Calculated properties

When Er2TbTl3Te6 in C2/m, no. 12 is calculated with r²SCAN+rVV10 (remark: 4f levels left out), the computed lowest direct bandgap is 1.34 eV, the computed fundamental gap including spin–orbit effects is 0.61 eV and the computed smallest same-k valence-to-conduction gap with SOC is 1.09 eV.

We ran r²SCAN+rVV10 on SmErS2Br2 in Pmm2 (remark: 4f levels left out) and found that its computed lowest direct bandgap is 3.08 eV.

When BiVO4 (bismuth orthovanadate) in C2/c, no. 15 is calculated with DFT-HSE06, the computed lowest direct bandgap is 4.52 eV, the computed fundamental gap including spin–orbit effects is 4.03 eV and the computed smallest same-k valence-to-conduction gap with SOC is 4.06 eV.

We ran DFT-HSE06 on CH8BLiN2O in C2/c and found that its computed lowest direct bandgap is 7.20 eV and its computed fundamental gap including spin–orbit effects is 7.13 eV.

We ran DFT-HSE06 on Be4H7Br in Pmn2_1, no. 31 and found that its computed lowest direct bandgap is 6.55 eV and its computed fundamental gap including spin–orbit effects is 6.38 eV.

We ran r²SCAN+rVV10 on Cs4Ta2S11 in Pca21 and found that its computed lowest direct bandgap is 1.98 eV and its computed fundamental gap including spin–orbit effects is 1.96 eV.

We ran DFT-r2SCAN on UPaMgO6 in P-31c, no. 163 and found that its computed lowest direct bandgap is 1.53 eV and its computed fundamental gap including spin–orbit effects is 1.25 eV.

When Mn2Na4O5 in Fddd, no. 70 is calculated with DFT-HSE06, the computed lowest direct bandgap is 3.60 eV.

When Al2CaSiO6 in P2_1/c, no. 14 is calculated with DFT-r2SCAN, the computed lowest direct bandgap is 5.24 eV.

We ran DFT-HSE06 on C18H30O24Zn3 in C2 and found that its computed lowest direct bandgap is 4.46 eV and its computed fundamental gap including spin–orbit effects is 4.40 eV.

When LaZnPO in P4/nmm is calculated with GW (G0W0@r²SCAN), the computed lowest direct bandgap is 1.67 eV, the QP weight at the VBM is 0.77, the Z_CBM is 0.80, the computed fundamental gap including spin–orbit effects is 1.64 eV and the computed smallest same-k valence-to-conduction gap with SOC is 1.64 eV. As measured, LaZnPO (P4/nmm) has a band gap of 1.5 eV (approximate).

When TcCs2I5Br in I4mm, no. 107 is calculated with DFT-HSE06, the computed lowest direct bandgap is 1.85 eV.

We ran r²SCAN+rVV10 on CuKSeBr6 in C2, no. 5 and found that its computed lowest direct bandgap is 1.05 eV.

We ran DFT-HSE06 on CsCaHCl2 in P4/mmm and found that its computed lowest direct bandgap is 4.92 eV and its computed fundamental gap including spin–orbit effects is 4.68 eV.

When SnN2H6F4 in P2_1/c, no. 14 is calculated with DFT-HSE06, the computed lowest direct bandgap is 7.12 eV, the computed fundamental gap including spin–orbit effects is 7.12 eV and the computed smallest same-k valence-to-conduction gap with SOC is 7.12 eV.

We ran DFT-r2SCAN on InLa2NaS5 in Cmc2_1, no. 36 and found that its computed lowest direct bandgap is 1.97 eV.

We ran DFT-HSE06 on In3MnO6 in R-3, no. 148 and found that its computed lowest direct bandgap is 1.49 eV.

When LiNaSiAs2 in C2/m, no. 12 is calculated with DFT-HSE06, the computed lowest direct bandgap is 0.77 eV and the computed fundamental gap including spin–orbit effects is 0.60 eV.

We ran r²SCAN+rVV10 on C12H9F6N4P in P2_1, no. 4 and found that its computed lowest direct bandgap is 4.01 eV.

We ran DFT-HSE06 on MoSBr in F-43m, no. 216 and found that its computed lowest direct bandgap is 1.81 eV and its computed fundamental gap including spin–orbit effects is 1.74 eV.

When InBi2S4I in C2/m, no. 12 is calculated with DFT-HSE06, the computed lowest direct bandgap is 2.14 eV, the computed fundamental gap including spin–orbit effects is 1.61 eV and the computed smallest same-k valence-to-conduction gap with SOC is 1.65 eV.

We ran DFT-HSE06 on SrN2H6Cl2 in C2/m, no. 12 and found that its computed lowest direct bandgap is 6.39 eV and its computed fundamental gap including spin–orbit effects is 6.39 eV.

When Er2DySmN4 in P2/m, no. 10 is calculated with DFT-HSE06 (remark: 4f levels left out), the computed lowest direct bandgap is 0.80 eV.

We ran DFT-HSE06 on Au2Rb2TeSe in Amm2, no. 38 and found that its computed lowest direct bandgap is 2.84 eV, its computed fundamental gap including spin–orbit effects is 2.41 eV and its computed smallest same-k valence-to-conduction gap with SOC is 2.73 eV.

We ran DFT-HSE06 on NaPbP3O9 in P-1 and found that its computed lowest direct bandgap is 6.22 eV, its computed fundamental gap including spin–orbit effects is 5.62 eV and its computed smallest same-k valence-to-conduction gap with SOC is 5.68 eV.

When SnHfGe2O7 in C2, no. 5 is calculated with DFT-r2SCAN, the computed lowest direct bandgap is 3.36 eV and the computed fundamental gap including spin–orbit effects is 3.28 eV.

When Fr3HI2 in P-3m1, no. 164 is calculated with DFT-HSE06, the computed lowest direct bandgap is 3.89 eV, the computed fundamental gap including spin–orbit effects is 3.62 eV and the computed smallest same-k valence-to-conduction gap with SOC is 3.83 eV.

We ran DFT-HSE06 on InPbNaCl6 in P-31c, no. 163 and found that its computed lowest direct bandgap is 4.26 eV, its computed fundamental gap including spin–orbit effects is 3.79 eV and its computed smallest same-k valence-to-conduction gap with SOC is 3.79 eV.

When Gd2BaCl8 in C2/m, no. 12 is calculated with DFT-HSE06, the computed lowest direct bandgap is 5.16 eV.

When C8H16CuN2O5 in Pmmn, no. 59 is calculated with DFT-HSE06, the computed lowest direct bandgap is 3.52 eV.

We ran DFT-HSE06 on Be4NaSbO7 in P6_3mc, no. 186 and found that its computed lowest direct bandgap is 5.71 eV, its computed fundamental gap including spin–orbit effects is 5.72 eV and its computed smallest same-k valence-to-conduction gap with SOC is 5.72 eV.

When huanzalaite (magnesium tungsten oxide) is calculated with DFT-HSE06, the computed lowest direct bandgap is 4.94 eV, the computed fundamental gap including spin–orbit effects is 4.87 eV and the computed smallest same-k valence-to-conduction gap with SOC is 4.93 eV. In experiments on MgWO4 (P2/c), the band gap is 4.06 eV (wolframite, direct, optical absorption) and the band gap is 4.06 eV (wolframite, monoclinic).